Compound	Space group	System	experiment	Method	Remark	Result
In3AlP3As	Amm2, No. 38	-	-	GW (G0W0 from HSE06)	-	calculated smallest direct gap 1.685 eV
HgAl4P4Te	R3m	-	-	r2SCAN meta-GGA	-	density 4.078 g/cm³; mean distance to the nearest neighbour 2.413 Å; lattice constant a 3.961 Å; lattice constant c 50.36 Å; mean distance from the Al site to its 4 nearest neighbours 2.412 Å
GaGeP	P3m1, No. 156	-	-	PBEsol+D3	-	calculated band gap 0.76 eV
Na3InCl6	R3	-	-	SCAN	doubtful: it includes the strain energy of another functional's geometry	formation energy -1.81 eV/atom
CH6BF4N3	R3m, No. 160	-	-	GAM	doubtful	hole mass (harmonic mean over directions) 4.051 m_e
MnV2S6	C2/m, No. 12	-	-	HSE06+D3(BJ)	doubtful	magnetic moment 0.06 μB/atom
CuLi8	I4/mmm, No. 139	-	-	DFT (PBEsol)	-	calculated band gap 0.00 eV
MgBi2O6	P-421m, No. 113	-	MgBi2O6 (trirutile, P42/mnm): band gap = 1.66 eV (powder, UV-Vis diffuse reflectance)	B1WC	doubtful	calculated band gap 0.27 eV
Sr2Cd3ZnGa4	P-4m2, No. 115	-	-	WC	doubtful: it includes the strain energy of another functional's geometry	formation energy -0.37 eV/atom
Mn3Si	Fm-3m	+0.5% uniaxial strain along [111]	-	MACE-MPA-0 (machine-learned potential)	-	energy relative to the unstrained cell 0.246 meV/atom; uniaxial stress, positive in tension 1.447 GPa
Y2SbTe	Imma, No. 74	-	-	r2SCAN meta-GGA	-	density of states within about 0.4 eV of the Fermi level 0.384 states/eV per atom; energy relative to the R-3m order 3.078 meV/atom
CsUTiTe5	Pmma	+2.4% biaxial strain in the (001) plane, other dimensions held	-	SevenNet-l3i5 (machine-learned potential)	-	energy relative to the unstrained cell 5.214 meV/atom; mean in-plane stress, positive in tension 0.913 GPa
IrCu2Al4	Cmmm, No. 65	P = 3 GPa	-	r2SCAN meta-GGA	-	volume 14.1 Å³/atom
Sc2GaSb	Cmcm	-1.2% uniaxial strain along [001]	-	DFT (PBEsol)	-	density of states within about 0.2 eV of the Fermi level 0.527 states/eV per atom; energy relative to the unstrained cell 0.911 meV/atom; uniaxial stress, positive in tension -0.997 GPa
SiSn	I-4, No. 82	ε_biax = +1.6% in the (001) plane, all other strains zero	-	SevenNet-l3i5 (machine-learned potential)	-	energy relative to the unstrained cell 5.037 meV/atom; mean in-plane stress, positive in tension 1.770 GPa
BaZn2Si	Cmcm	-	-	HSE06 hybrid DFT	-	calculated band gap 0.00 eV